GGA-PBEsol run on ZnCd4Se5 (I-4) finished: onset of strong absorption (10 per μm) = 2.337 eV, reflectance at 589 nm = 25.32 %, refractive index at 589 nm = 2.972, extinction coefficient at 589 nm = 0.376, refractive index at 193 nm = 2.046, extinction coefficient at 193 nm = 1.619
HSE06 run on TiCoRhAl (I-4m2) finished: calculated band gap = 0.0 eV
BEEF-vdW run on Ir₃B₂(0 1 0) slab (Fdd2), 6.0 Å thick film finished: density of states within about 0.2 eV of the Fermi level = 0.798 states/eV per atom
GGA-PBEsol run on In₂CuAsS₂(1 0 0) slab (I4̄m2), 6.1 Å thick film finished: calculated band gap = 0.0 eV
r²SCAN run on MoSi2-type PdTi₂, Ru_Ti, on 1 of 18 sublattice sites finished: substitution energy = 0.4 eV
PET-OMAD-S (machine-learned potential) run on RbHgSbSe3 (P21/c) finished: volume = 30 Å³ per atom [expt.: volume = 30.79 Å³/atom (diffraction)]
HISS run on In₇CdSe₈ (P6̄m2), closely spaced dopants finished: calculated widest gap near the Fermi level = 1.428 eV, calculated gap between filled and empty levels = 1.428 eV
HSE06 run on Zr₄GeC₂S(112̄0) slab (P6̄m2), 5.0 Å thick film (remark: doubtful: it includes the strain energy of another functional's geometry) finished: surface energy = 2.2 J/m²
MACE-MPA-0 (machine-learned potential) run on pyrite-type GeN2 (Pa-3), S substituting for N, 1 in 16 finished: substitution energy = 0.6 eV
GGA-PBEsol run on Si₂C (I4₁/amd) finished: volume = 13 Å³ per atom
PBEsol+SOC run on TlScNa₂Cl₆ (R3), neutral Sc_Tl, cell size N_atoms = 40 finished: net spin moment of the cell = 1.986 μB, largest spin moment on one atom = 0.674 μB, largest orbital moment on one atom, in size = 0.030 μB
GGA-PBEsol run on rock-salt UAs(0 0 1) slab, 14.2 Å thick film finished: largest spin moment on one atom = 2.004 μB
r²SCAN run on Ta4NiAl (P4/mcc), Ga substituting for Al, 1 in 4 finished: substitution energy = -0.4 eV
vdW-DF-C09 run on Sn₂TeSe₆ (C2/m), 2D sheet, 1-layer slab finished: ionization potential = 5.8 eV
HSE06 run on CrNa₂F₄(0 1 0) slab (P2₁/c), 9.4 Å thick film finished: largest spin moment on one atom = 3.302 μB
GGA-PBEsol run on Sn₂GeTe₂Se₂ (C2/m) finished: energy of formation = -0.2 eV per atom